Lattice constant a: theory against experiment

### Ce3Sn (Pm-3m)
| source | value | notes |
|---|---|---|
| PBEsol | 4.682 Å | calculated |
| PBE | 4.8 Å | calculated |
| measured | 4.927 Å | diffraction |

### RbVCl3 (P63/mmc)
| source | value | notes |
|---|---|---|
| PBE | 7.143 Å | calculated |
| measured | 7.051 Å | diffraction |

### Ag3AuSe2 (I4132)
| source | value | notes |
|---|---|---|
| r²SCAN | 10.03 Å | calculated |
| measured | 9.974 Å | cubic, petzite type, X-ray powder diffraction |
| measured | 9.967 Å | fischesserite |
| measured | 9.961 Å | powder X-ray diffraction |
| measured | 9.95 Å | β (low-temperature, cI48) |

### KAlMo2O8 (P-3m1)
| source | value | notes |
|---|---|---|
| PBEsol | 5.559 Å | calculated |
| HSE06 | 5.551 Å | calculated |
| PBE | 5.609 Å | calculated |
| measured | 5.545 Å | X-ray diffraction |

### LuRh2 Laves phase
| source | value | notes |
|---|---|---|
| BLYP | 7.583 Å | calculated |
| PBE | 7.474 Å | calculated |
| PBE0 | 7.41 Å | calculated |
| measured | 7.412 Å | C15 Cu2Mg type |
| measured | 7.416 Å | diffraction |
| measured | 7.404 Å | C15 |

### CuBr (P63mc)
| source | value | notes |
|---|---|---|
| PBEsol | 3.938 Å | calculated |
| measured | 4.06 Å | wurtzite, 298 K |

### zinc-blende CdTe
| source | value | notes |
|---|---|---|
| HSE06 | 6.563 Å | calculated |
| PBE | 6.619 Å | calculated |
| PBEsol | 6.493 Å | calculated |
| measured | 6.48 Å | β, cubic |
| measured | 6.482 Å | zincblende, 298 K |
| measured | 6.477 Å | - |

### cubic CsSnBr3 (Pm-3m)
| source | value | notes |
|---|---|---|
| PBE | 5.91 Å | calculated |
| r²SCAN | 5.842 Å | calculated |
| PBEsol | 5.783 Å | calculated |
| measured | 5.804 Å | powder, 300 K |

### RbTbS2 (R-3m)
| source | value | notes |
|---|---|---|
| PBEsol | 4.039 Å | calculated |
| measured | 4.07 Å | α-NaFeO2 type, X-ray diffraction |
| measured | 4.08 Å | - |

### RbAsF6 (R-3)
| source | value | notes |
|---|---|---|
| r²SCAN | 7.461 Å | calculated |
| PBE | 7.754 Å | calculated |
| PBEsol | 7.553 Å | calculated |
| measured | 7.497 Å | single crystal, single-crystal X-ray diffraction |

### cubic K2LiAlF6
| source | value | notes |
|---|---|---|
| r²SCAN | 7.797 Å | calculated |
| measured | 7.842 Å | single crystal, single-crystal X-ray diffraction |

### LaRhC2 (P41)
| source | value | notes |
|---|---|---|
| r²SCAN | 3.981 Å | calculated |
| measured | 3.97 Å | tetragonal CeRhC2-type, powder XRD |